DFT results

Formula & Space group & Case & Functional & Remark & Result & observed \\
\hline
NaCl-type TlBr & - & (001) surface, 13.5 Å thick layer & PBE0@PBE & - & electron affinity χ 2.26 eV & - \\
CuPt-type In0.5Ga0.5P & - & neutral V(Ga) center, 28-atom cell, μi = μi(pure element) & GGA-PBEsol & - & E_f 3.08 eV & - \\
ordered MoS1.5Se0.5 & P2/m, monoclinic & 2D slab, 1L nanosheet & PBE+D3(BJ) & - & average electron effective mass 0.54 m_e & - \\
CsCl-type MgPd & Pm-3m & (110) surface, 4.5 Å film & MACE-MPA-0 (machine-learned potential) & - & surface energy 1.01 J/m² & - \\
C40 NbSi2 & P6_222, hexagonal & Ta(Nb) center, 16.7% Ta substitution & GGA-PBEsol & - & electronic DOS in a window of about ±0.4 eV centered on the Fermi energy 0.327 states/eV per atom & - \\
BN & P-6m2, hexagonal & S(N) center (site 2 of 2), 1-in-18 replacement & r2SCAN+rVV10 & - & computed largest Eg near the Fermi energy 3.111 eV; computed energy gap between occupied and unoccupied states 0.773 eV & undoped BN (P-6m2): optical gap 6.04 eV (deep-UV cryogenic micro-photoluminescence of the exciton) \\
ordered CaZnS1.5Se0.5 & P3m1, trigonal & (11-20) surface, 8.3 Å thick layer & r2SCAN meta-GGA & doubtful: it includes the strain energy of another functional's geometry & surface energy 0.36 J/m² & - \\
WSBr & F-43m, cubic & (001) surface, 10.1 Å thick layer & PW91 & doubtful: it includes the strain energy of another functional's geometry & surface energy 0.32 J/m² & - \\
ordered AlP0.25As0.5Sb0.25 & P3m1, trigonal & (11-20) surface, 6.1 Å thick layer & r2SCAN meta-GGA & - & electron affinity χ 4.42 eV & - \\
Nb2S5 & C2, monoclinic & (100) surface, 11.7 Å thick layer & GGA-PBE & - & average distance from each atom to its closest neighbor 2.280 Å; distance between the top and bottom atomic planes of the slab 10.57 Å; shortest interatomic distance 2.166 Å & - \\
BaSnF4 & P4/nmm & - & r2SCAN+D3(BJ) & - & a-axis length 4.320 Å; unit cell dimension c 10.81 Å & a = 4.356 Å (powder, X-ray diffraction) \\
ordered CaInSb0.25As0.75 & R3m, rhombohedral & neutral V(Ca) center (site 2 of 2), calculated in a cell of 24 atoms & HSE06 hybrid DFT & - & computed energy gap between occupied and unoccupied states 0.000 eV & - \\
ZrW2 & Fd-3m & neutral Zr vacancy, 24-atom cell, W-rich & GGA-PBE & - & E_f 5.84 eV & - \\
PdPtGe & Pm & - & PET-OMat-S (machine-learned potential) & - & V/N 15.7 Å3/atom & - \\
Ba2TaSnO6 & P4/mmm, tetragonal & - & AM05 & - & electronic DOS in a window of about ±0.4 eV centered on the Fermi energy 0.089 states/eV per atom & - \\
BiSbSeTe2 & P2/m, monoclinic & - & r2SCAN meta-GGA & - & computed lowest direct bandgap 0.320 eV & - \\
GeSi5 & P3m1, trigonal & (11-20) surface, 5.9 Å thick hydrogen-passivated film & HSE06@PBE & - & computed electronic band gap 2.17 eV & - \\
ordered Ta0.5Nb0.5Te2 & P-6m2, hexagonal & neutral V(Ta) center, 24-atom cell, μi = μi(pure element) & PET-OMAD-S (machine-learned potential) & doubtful: it includes the strain energy of another functional's geometry & E_f 2.54 eV & - \\
B4P3N & P-43m, cubic & - & GGA-PBEsol & - & V/N 10.0 Å3/atom & - \\
ordered Ga0.2Al0.8As & Imm2, orthorhombic & neutral Ga(i) center, 30-atom cell, μi = μi(pure element) & PBE+D3 & doubtful: it includes the strain energy of another functional's geometry & E_f 3.32 eV & - \\
ZrHf2S6 & - & 2D slab & r2SCAN meta-GGA & - & electron affinity χ 5.19 eV & - \\
Li2TaNbS6 & R3 & neutral Li vacancy (site 1 of 2), 30-atom cell, from the pure elements & GGA-PBEsol & - & E_f 3.13 eV & - \\
ordered Rb0.5Li0.5F & C2/c, monoclinic & (001) surface, 7.7 Å thick layer & GGA-PBE & doubtful: it includes the strain energy of another functional's geometry & surface energy 0.45 J/m² & - \\
ordered Al0.25In0.25Ga0.5Sb & P-42m, tetragonal & - & revPBE+D3(BJ) & doubtful: the gap is so narrow that the bands may be crossed or inverted & computed electronic band gap 0.14 eV & - \\